With r2SCAN+rVV10, we obtain for Ag3VSe4 [P-43m] a V/N of 28 Å3/atom.

Calculations on A15 Ta3Sn with DFT-r2SCAN yield a V/N of 19 Å3/atom. Experimentally, it has a volume of 18.36 Å³/atom (diffraction).

Calculations on InGa2AlO6 [C2/c] with DFT-r2SCAN yield a V/N of 11 Å3/atom.

With DFT-r2SCAN, we obtain for Yb2Si2O7 [C2/m] a V/N of 13 Å3/atom. In experiments on it, the volume is 12.62 Å³/atom (diffraction).

With DFT-r2SCAN, we obtain for Ag2MgGaF7 [Imma] a V/N of 13 Å3/atom.

Calculations on Mg2MnO2(BO3) [Pbam] with r2SCAN+U yield a V/N of 9 Å3/atom.

With DFT-r2SCAN, we obtain for orthorhombic EuF3 a V/N of 13 Å3/atom. Measurements on it find a volume of 12.74 Å³/atom (diffraction).

With DFT-r2SCAN, we obtain for CaHfN2 [R-3m] a V/N of 13 Å3/atom.

With r2SCAN+rVV10, we obtain for BaAg2SnSeS3 [P1] a V/N of 25 Å3/atom.

With r2SCAN+rVV10, we obtain for AgCuAl2Te4 [I-42m] a V/N of 29 Å3/atom.

With r2SCAN+U, we obtain for MnPtO4 [Cmmm] a V/N of 10 Å3/atom.

With DFT-r2SCAN, we obtain for rock-salt InP [Fm-3m] a V/N of 21 Å3/atom. Measurements on InP (F-43m) find a volume of 25.27 Å³/atom (diffraction).

Calculations on AsOF3 [P1] with r2SCAN+rVV10 yield a V/N of 13 Å3/atom.

With DFT-r2SCAN, we obtain for BaIr2O6 [R3] a V/N of 15 Å3/atom.

With DFT-r2SCAN, we obtain for Na5OsO6 [C2/m] a V/N of 12 Å3/atom.

With DFT-r2SCAN, we obtain for MnV2Se4 [C2/m] a V/N of 20 Å3/atom.

Calculations on EuCuSeF [P4/nmm] with DFT-r2SCAN yield a V/N of 18 Å3/atom. Measurements on EuCuSeF (P4/nmm) find a volume of 18.14 Å³/atom (diffraction).

Calculations on Cs2CeI2Br4 [I4/mmm] with r2SCAN+rVV10 yield a V/N of 40 Å3/atom.

With DFT-r2SCAN, we obtain for Ag6PtF12 [R-3] a V/N of 15 Å3/atom.

Calculations on YbRu2Ge2 [I4/mmm] with DFT-r2SCAN yield a V/N of 18 Å3/atom.

With r2SCAN+rVV10, we obtain for BaSrGeS4 [P21/m] a V/N of 26 Å3/atom.

Calculations on HfVP [Pnma] with DFT-r2SCAN yield a V/N of 15 Å3/atom.

Calculations on Sr3CaMn2O8 [P4mm] with r2SCAN+U yield a V/N of 12 Å3/atom.

Calculations on LaHO [P4/nmm] with DFT-r2SCAN yield a V/N of 16 Å3/atom.